When ZnIn2S2TeSe [P1] is calculated with GGA-PBEsol, the hole mass (harmonic mean over directions) is 0.233 m_e, the shear modulus (Hill average) is 18.22 GPa, the Young's modulus (Hill average) is 46.51 GPa, the highest zone-centre vibration of the computed cell is 301.7 cm⁻¹, the energy of mixing from ZnIn2S2Se2 and ZnIn2S2Te2 in the P1 structure is 2.481 meV/atom and the Poisson's ratio (Hill average) is 0.276. When Ta₂CoIr₃ [R3̄m] is calculated with SevenNet-0 (machine-learned potential), the lowest optical phonon at the zone centre (negative if imaginary) is -59.08 cm⁻¹. We ran r²SCAN+D3(BJ) on Sn2Ge4SiC [Fmm2] and found that its computed band gap is 0.00 eV. We ran GGA-PBEsol on Ni3InSn2 [P6/mmm] (+3% biaxial strain in the (0001) plane, other dimensions held) (remark: without LO-TO splitting) and found that its highest zone-center phonon frequency is 232 cm-1. We ran r²SCAN on ordered Rb₀.₅K₁.₅NaAs [P3m1] (uniaxial strain ∥ [112̄0]: -1%) and found that its lowest optical phonon at the zone centre (negative if imaginary) is 48.99 cm⁻¹. We ran r²SCAN on Na₂CdSSe [Cm] and found that its volume is 23.7 Å³/atom. Experimentally, YC2 (I4/mmm) has a formation enthalpy of -90.9 kJ/mol (give or take 0.059, at 298 K, by Knudsen effusion mass spectrometry). When CaC2-type YC₂ is calculated with r²SCAN, the formation energy is -0.45 eV/atom. We ran r²SCAN on RbCs₂P [Fm3̄m] and found that its density is 3.981 g/cm³, its mean distance to the nearest neighbour is 3.727 Å, its lattice constant a is 8.608 Å and its mean distance from the Cs site to its 8 nearest neighbours is 3.727 Å. When alpha-Ga₂O₃ [R3̄c] ((101̄0) in-plane biaxial strain of +3%, no out-of-plane cell relaxation) is calculated with r²SCAN, the energy relative to the unstrained cell is 26.28 meV/atom and the mean in-plane stress, positive in tension is 13.75 GPa. When Co₇Ge [Fm3̄m] is calculated with MACE-MPA-0 (machine-learned potential), the longitudinal speed of sound in a polycrystal is 5.896 km/s, the transverse speed of sound in a polycrystal is 3.087 km/s and the elastic Debye temperature is 460.3 K. We ran r²SCAN-L on HfZrPtSe₆ [P3m1] (remark: doubtful: it includes the strain energy of another functional's geometry) and found that its formation energy is -1.13 eV/atom. We ran GGA-PBEsol on SrPbSe₂ [R3̄m] and found that its mean electron effective mass is 0.20 m_e. When FeIr₇ [Fm3̄m] is calculated with mBEEF (remark: not the ground state), the spin polarisation near the Fermi level is 2.85 % and the largest spin moment on one atom is 3.415 μB. When InAl₂N₃ [P3̄m1] (uniaxial strain ∥ [112̄0]: +0.8%) is calculated with SG4, the energy relative to the unstrained cell is 0.693 meV/atom and the uniaxial stress, positive in tension is 3.005 GPa. We ran r²SCAN on NiAuAgIn [I4̄m2] and found that its volume is 16.3 Å³/atom. As measured, HgS (cinnabar (alpha), P3121) has a band gap of 2.1 eV (direct). When HgS [Pmmn] is calculated with HSE, the computed smallest direct gap is 0.750 eV. We ran LDA on W3N2 [R-3c] and found that its volume is 11.1 Å³/atom. When YScZnIn [F4̄3m] (lattice fixed to that of YScAgIn) is calculated with LDA, the density of states within about 0.2 eV of the Fermi level is 0.825 states/eV per atom and the mean Fermi velocity is 2.794 10⁵ m/s. When double perovskite Ba₂ScNbO₆ [Fm3̄m] (16 GPa) is calculated with LDA, the computed smallest direct gap is 2.822 eV. We ran HSE06+SOC on VPt2S5Se [P3m1] and found that its net magnetic moment is 0.11 μB/atom. When Sc₃ZrSb₂ [P4̄m2] is calculated with LDA, the density of states within about 0.2 eV of the Fermi level is 0.876 states/eV per atom. When MoNi₆In [P4/mmm] is calculated with GGA-PBEsol, the elastic constant C33 is 286.5 GPa, the elastic constant C44 is 107.4 GPa, the Poisson's ratio (Hill average) is 0.312, the longitudinal speed of sound in a polycrystal is 5.811 km/s, the transverse speed of sound in a polycrystal is 3.037 km/s and the elastic Debye temperature is 442.5 K. In experiments on unstrained TaPt (phase not stated), the band gap is 0 eV (a metal, no gap). When TaPt [Cmcm] ((010) biaxial strain, ε = +3%) is calculated with BEEF-vdW, the computed band gap is 0.00 eV. When SrMg2N2 [P-3m1] (+0.75% uniaxial strain along [1-100]) is calculated with PET-OMat-S (machine-learned potential), the energy relative to the unstrained cell is 0.415 meV/atom and the uniaxial stress, positive in tension is 1.221 GPa.